Calculated properties

formula  symmetry  system  method  average volume per atom [Å3/atom]  lab value
TiBiFe2O6  R3  at 12 GPa  PBE  10.9  -
Ge3 Si2 Sn1  P3m1  -  PBE  24.5  -
B1 O4 V1  I-4  -0.8% uniaxial strain along [110]  vdW-DF  14.0  -
titanium(III) oxide (Ti2O3)  R-3m  at 6 GPa  GFN1-xTB (tight binding)  15.7  Ti2O3 (R-3c) at ambient pressure: volume = 10.53 Å³/atom (diffraction)
tetragonal lead titanate  -  +2% biaxial strain in the (110) plane  MACE-MPA-0 (machine-learned potential)  14.9  unstrained PbTiO3 (P4mm): volume = 12.67 Å³/atom (158 K, diffraction)
hcp Ru  P63/mmc  -0.8% biaxial strain in the (10-10) plane  PW91  13.7  unstrained Ru (P63/mmc): volume = 13.55 Å³/atom (diffraction)
In1 N2 Y1  P4/mmm  -1% biaxial strain in the (001) plane  PET-OMat-S (machine-learned potential)  13.9  -
Cd5 S5 Se1 Zn1  P31m  -  PBEsol  24.2  -
Cr3 O8 Sn1  C2/m  +1.5% biaxial strain in the (001) plane  MACE-MPA-0 (machine-learned potential)  10.8  -
Ga1 In1 Se1 Te2  R3m  -  rVV10  28.5  -
Ta2Ti2CN3  Pmm2  -  PET-MAD-S 1.6 (machine-learned potential)  10.2  -
Ge1 Si2  P3m1  +1% uniaxial strain along [0001]  PET-MAD-S 1.6 (machine-learned potential)  21.1  -
Al2 Se1 Te1  R3m  -  PET-OMat-S+D3(BJ) (machine-learned potential)  27.3  -
L10 NiCu  -  -0.5% uniaxial strain along [110]  PBEsol  10.8  -
Ge2 Si5 Sn1  P3m1  -0.8% biaxial strain in the (0001) plane  revTPSS  21.6  -
Nb1 Rh1  P4/mmm  -  MACE-MPA-0 (machine-learned potential)  16.0  volume = 15.38 Å³/atom (diffraction)
Fe2 Hf1  Fd-3m  -  PBEsol  13.6  -
ZrVSiGe  Pm  -  PBEsol  15.8  -
Ag3 Cu1 Ni2 Sn2  Amm2  -  PBEsol  15.6  -
ErGa2  P6/mmm  -0.5% biaxial strain in the (10-10) plane  PBEsol  19.3  unstrained ErGa2 (P6/mmm): volume = 20.26 Å³/atom (diffraction)
4H hexagonal silver  -  started as P63/mmc  PBEsol  16.7  volume = 18.04 Å³/atom (diffraction)
Cd2 Hg1 S2 Se1  P3m1  -  PET-OMat-S (machine-learned potential)  27.6  -
Cr2 N4 Ta1 Ti1  P2/m  at 2.5 GPa  PBEsol  9.1  -
C2 Hf3 N3 Zr2  R3m  -1.6% biaxial strain in the (0001) plane  PET-OMAD-S (machine-learned potential)  11.7  -
AgCuAl4  P4/mmm  -  PBE  18.0  -
Co4 Fe1  C2/m  -  MEAM (force field)  11.3  -
Ba1 Ca2 O12 Sr1 Ti4  I4/mmm  +3% biaxial strain in the (001) plane  r2SCAN  12.4  -
In1 N2 Sc1  P-4m2  -  SCAN  15.0  -
Cd2Sn2SSe3  R3m  +1% biaxial strain in the (10-10) plane  PET-MAD-S 1.6 (machine-learned potential)  24.6  -
nickel (Ni)  Fm-3m  -  LDA  10.1  volume = 10.94 Å³/atom (293 K, diffraction)
Ba2 O6 Pa1 Y1  Fm-3m  at 2.5 GPa  PBEsol  16.4  -
Sc2InGaN4  Fmmm  -  LDA  10.9  -